DFT results

## CaMgCu₂As₂ in P3̄m1
r2SCAN+D3(BJ) results
remark: doubtful: it includes the strain energy of another functional's geometry
formation energy: -0.7 eV atom⁻¹

## Fe5PtCoNi3 in P4mm, +0.8% biaxial strain in the (001) plane
PBEsol results
strain along the (001) plane normal: -1.013 %

## GdBi2O4Cl in P4/mmm
r2SCAN results
magnetic moment per atom: 0.9 μB/atom

## PdPtCoTe₆ in P312
PBEsol+DMFT results
calculated VBM–CBM gap: 0.0 eV

## Mn₂Ru₅Co in P3m1
SevenNet-l3i5 (machine-learned potential) results
formation energy: 0.1 eV atom⁻¹

## PuSi3 in Pm-3m
PBEsol results
remark: not the ground state
crystal density: 8.603 g/cc
⟨d_NN⟩: 2.819 Å
lattice constant a: 3.987 Å
mean distance between the silicon site and the 12 closest atoms: 2.819 Å

## SrPt₂SiGe in I4mm
HSE06 results
compression modulus: 95 GPa

## double perovskite LiLa₂RuO₆, under biaxial strain of +2.4% in the (001) plane, other dimensions fixed
HSE06 results
largest atomic spin magnetic moment: 2.147 μ_B
median energy of optical transitions: 8.294 eV
experimental value: unstrained LiLa2RuO6 (P21/c): ordered moment = 2.2 μB (powder, for Ru, neutron diffraction)

## C₁₀H₈Cl₂CuI₂N₂ in P1̄, +1.5% axial strain along [100] at fixed cross-section
HSE06+D3(BJ) results
calculated VBM–CBM gap: 3.0 eV

## CdMg₇S₅Se₃ in P3m1
SevenNet-0 (machine-learned potential) results
VRH shear modulus G: 18.00 GPa
polycrystalline Young's modulus (Hill): 48.19 GPa
stiffness matrix element C11: 75.26 GPa
stiffness matrix element C12: 40.33 GPa
stiffness matrix element C13: 32.52 GPa
stiffness matrix element C33: 87.37 GPa

## Ga₅PAs₃Sb in Imm2
rev-vdW-DF2 results
calculated lowest direct band-gap energy E_dir: 0.167 eV

## Ta₄GaB in P4/mcc
r2SCAN results
calculated VBM–CBM gap: 0.0 eV

## Li₂CaMgF₆ in R3
PBEsol results
calculated lowest direct band-gap energy E_dir: 7.421 eV

## Fr₂PdF₅ in P4/mmm
PET-MAD-S 1.6 (machine-learned potential) results
atomic volume: 22 A^3/atom

## LiCu₄In in F4̄3m
PBEsol results
formation energy: -0.1 eV atom⁻¹

## KMg4PAs2 in P4/mmm, at 3 GPa
PET-OMAD-S (machine-learned potential) results
atomic volume: 22 A^3/atom